DFT-PBEsol gives HfZrVS6 in P3m1 a net spin moment of 0.1 μB per atom. DFT-PBE gives GaCuSi₂O₆ in C2/c (on the lattice of CuAlSi2O6) an electron effective mass of 0.63 m0. DFT (r2SCAN) gives NiAg₂Se₂O₆ in R-3m a maximum spin magnetic moment on a single atom of 1.680 μB. DFT-PBE gives InLuO₃ in C2/m a volume of 14 Å3/atom. DFT-PBEsol gives CrTiZrN₃ in P3m1 (remark: not the ground state) a net spin moment of 0.3 μB per atom. r²SCAN0 predicts that ordered RuGe₀.₂₅Si₀.₇₅ in R3 (+1.2% biaxial strain in the (11-20) plane) (remark: doubtful: the step to a band edge, which was taken from another method's bands, may not hold here) has a theoretical Eg (direct) of 1.584 eV. PBE+D3(BJ) gives Sb₂CO₅ in Imm2 (at 1.5 GPa) a volume of 13 Å3/atom. DFT-PBEsol gives a freestanding sheet of Al₂BN₃ (-2% biaxial strain in its plane) a wavenumber of the lowest-lying optical phonon at the Brillouin zone centre (negative if imaginary) of 98.58 cm⁻¹. vdW-DF2 predicts that ordered Mg₀.₂₅Zn₀.₇₅Se in Cm has a volume of 27 Å3/atom. DFT-PBE predicts that Sn₈AgAu in C222 has a formation energy from the elements of 0.0 eV per atom. DFT-PBEsol gives ordered Ge₀.₅Si₂Sn₀.₅C₂ in P3m1 (remark: doubtful: it includes the strain energy of another functional's geometry) a formation energy from the elements of 0.3 eV per atom. DFT-PBE predicts that Si2N2O in Cmc21 (+1.5% shear strain between [001] and [100]) has a ⟨dNN⟩ of 1.677 Å, a minimum first-shell coordination distance d_min of O of 1.639 Å and a longest O–neighbour distance in the first coordination sphere of 1.640 Å. PBE+U gives Cs2FeNiF6 in R3m a formation energy from the elements of -2.7 eV per atom. PBE+rVV10L gives Co₂KSbAs in I4mm (-1.5% uniaxial strain along [001]) an electronic DOS in a window of about ±0.2 eV centered on the Fermi energy of 0.447 states/eV per atom. DFT-PBEsol gives EuPd2Sn2 in P4/nmm (-0.75% biaxial strain in the (100) plane) a maximum spin magnetic moment on a single atom of 6.517 μB, a strain-induced change in total energy of 1.099 meV/atom and a direction-averaged in-plane stress σip (positive for tension) of -1.050 GPa. DFT-PBE gives InTi in P4/mmm an electronic DOS in a window of about ±0.2 eV centered on the Fermi energy of 0.832 states/eV per atom and an average vF of 3.586 10⁵ m/s. PBEsol+D3 predicts that ordered HgS₀.₅Te₀.₅ in R3m has an electronic DOS in a window of about ±0.2 eV centered on the Fermi energy of 0.077 states/eV per atom. DFT-PBE predicts that Ta₂ScYO₈ in C2 (+1.5% biaxial strain in the (001) plane) has a strain-induced change in total energy of 3.163 meV/atom and a direction-averaged in-plane stress σip (positive for tension) of 3.071 GPa. DFT-PBE predicts that MgO₂ in R-3m has a formation energy from the elements of -1.6 eV per atom. Measurements on MgO2 (Pa-3) find a formation enthalpy of -148.9 kcal/mol (298 K). DFT (LDA) gives IrPtGeSi in Pmn2₁ a volume of 15 Å3/atom. DFT-PBEsol gives A-La₂O₃ (-1.5% uniaxial strain along [1-100]) a volume of 16 Å3/atom. As measured, unstrained La2O3 (Ia-3) has a volume of 18.62 Å³/atom (diffraction). r²SCAN+rVV10 predicts that WN in P63mc has a B0 of 333 GPa. Measurements on WN (P-6m2) find a bulk modulus of 342 GPa (powder, hydrostatic volume compression). DFT-PBE predicts that Cu₄Pt in Immm has an electronic DOS in a window of about ±0.2 eV centered on the Fermi energy of 0.357 states/eV per atom. DFT-PBEsol gives Ti₂MgCaO₆ in Imm2 a formation energy from the elements of -3.1 eV per atom.